Calculated properties

r²SCANh predicts that trigonal Sn3HfS3Se5 [No. 156] (+2% equibiaxial strain in (0001), other strain components zero) has a theoretical energy gap of 1.58 eV. HSE06 predicts that monoclinic In5GaAs2Sb4 [No. 8] (+0.5% (010) biaxial strain) has a theoretical energy gap of 0.00 eV. rVV10 gives orthorhombic ordered ScTe0.75Se0.25 [No. 65] a volume per atom of 25.0 Å³/atom. PBEsol gives cubic MnFe2Si [No. 225] (+1% (001) biaxial strain) a net spin moment of 0.75 μ_B/atom. Experimentally, unstrained MnFe2Si (Fm-3m) has a saturation moment per atom of 0.575 μB (saturation magnetization). SCAN+rVV10 gives rhombohedral InAlO3 [No. 161] (-0.5% (0001) biaxial strain) a conduction-band effective mass of 0.32 m_0. PBEsol predicts that SC16 GaAs (-1.5% strain applied along the [111] axis) has a ΔE vs. the undeformed cell of 1.561 meV/atom and a uniaxial stress σ (positive in tension) of -1.666 GPa. PBEsol gives scheelite-type KTcO4 [No. 88] (+1.6% (001) biaxial strain) a unit cell dimension a of 5.745 angstrom, a lattice constant c of 12.41 angstrom, a mass density of 3.259 g/cm3, a ⟨d_NN⟩ of 1.890 angstrom, a d_min(O–first shell) of 1.713 angstrom and a longest O–neighbour distance in the first coordination sphere of 1.713 angstrom. Experimentally, unstrained KTcO4 (I41/a) has a = 5.63, c = 12.867 Å. HSE06 gives tetragonal Ti3Pt4 [No. 139] an average DOS within approximately ±0.2 eV of the Fermi level of 0.443 states/eV per atom. r²SCAN predicts that trigonal Ga4NAs3 [No. 156] has an average DOS within approximately ±0.2 eV of the Fermi level of 0.059 states/eV per atom. r²SCAN gives AgLaO2 [R-3m] a C33 of 192.9 GPa, a C44 of 7.51 GPa and a VRH Poisson's ratio of 0.393. rVV10 predicts that orthorhombic C4H12Si [No. 62] (at p = 4 GPa) has a harmonic average of the effective mass of holes over crystal directions of 1.472 m_0. r²SCAN gives TiFe4Al8 [I4/mmm] (at 5 GPa) (remark: doubtful) a theoretical energy gap of 0.00 eV. r²SCAN+D3(BJ) gives monoclinic C8H8As2Se2 [No. 15] (at p = 3 GPa) a theoretical energy gap of 0.19 eV. r²SCAN gives hexagonal Ti4GeC2P [No. 187] (-0.5% strain applied along the [11-20] axis) a theoretical energy gap of 0.00 eV. r²SCAN predicts that hexagonal Mn4ZnGaC2 [No. 187] has a net spin moment of 1.23 μ_B/atom. WC predicts that tetragonal La2Pd4As3Sb [No. 115] (remark: doubtful: it includes the strain energy of another functional's geometry) has a heat of formation of -0.90 eV per atom. HSE06 gives rhombohedral BaGa2GeO6 [No. 148] (R-3-ordered, unlike-pair fraction 33%) a theoretical energy gap of 2.52 eV. rev-vdW-DF2 gives rhombohedral PtP2O2 [No. 166] a theoretical energy gap of 0.00 eV. LAK gives 3R-AgGaO2 (+0.8% strain applied along the [0001] axis) a volume per atom of 12.6 Å³/atom. As measured, unstrained AgGaO2 (Pna21) has a volume of 13.59 Å³/atom (293 K, diffraction). r²SCAN+D3(BJ) gives tetragonal GeBr4 [No. 121] (at p = 1.5 GPa) a theoretical energy gap of 3.10 eV. r²SCAN+rVV10 gives FeIr3 [I4/mmm] a net spin moment of 0.88 μ_B/atom. PBEsol predicts that orthorhombic VAu2 [No. 63] (+3.6% equibiaxial strain in (010), other strain components zero) has a theoretical energy gap of 0.00 eV. PBEsol predicts that tetragonal ordered NdIn0.5Ga0.5 [No. 123] has a net spin moment of 1.85 μ_B/atom. r²SCAN gives α-TeVO4 [No. 14] a volume per atom of 12.7 Å³/atom. In the lab, it shows a volume of 12.78 Å³/atom (diffraction).